Computed values

[r2SCANh] Mg2NbO3(BO3) (space group R3): mean atomic volume = 10 Å³ per atom
[r2SCAN+rVV10] BaSi3P2Se4 (space group C2): mean atomic volume = 25 Å³ per atom
[r²SCAN] TlRa2SbO6 (space group Fm-3m): mean atomic volume = 15 Å³ per atom
[r2SCANh] Tl2MoO4 (space group R3): mean atomic volume = 26 Å³ per atom [lab value: Tl2MoO4 (P-3m1): volume = 19.68 Å³/atom (350 K, diffraction)]
[r²SCAN] Li2CaZn5Fe2O10 (space group P1): mean atomic volume = 12 Å³ per atom
[r2SCAN+rVV10] MgNi4P2 (space group P4_2/mnm): mean atomic volume = 12 Å³ per atom
[GGA-PBE] LiYSn (space group P6_3mc): mean atomic volume = 23 Å³ per atom
[GGA-PBE] rock-salt CrN (space group Fm-3m), NM calculation: mean atomic volume = 8 Å³ per atom [lab value: CrN (Fm-3m): volume = 8.92 Å³/atom (diffraction)]
[HSE] Sr2YRuO6 (space group P21/c): mean atomic volume = 14 Å³ per atom
[rev-vdW-DF2] RhSeI (space group P6_3mc): mean atomic volume = 24 Å³ per atom
[HSEsol] Y3AgSe5 (space group Cm): mean atomic volume = 26 Å³ per atom
[r2SCAN+D4] PSF3 (space group P21/c): mean atomic volume = 18 Å³ per atom
[r2SCAN+rVV10] CsTaSe5 (space group Cmc2_1): mean atomic volume = 38 Å³ per atom
[r²SCAN] Sr4MnO6 (space group I4/mmm): mean atomic volume = 14 Å³ per atom
[GGA-PBE] NaCoMn2O6 (space group Cm): mean atomic volume = 11 Å³ per atom
[r2SCAN+U+rVV10] LiMnTiBr6 (space group C2): mean atomic volume = 26 Å³ per atom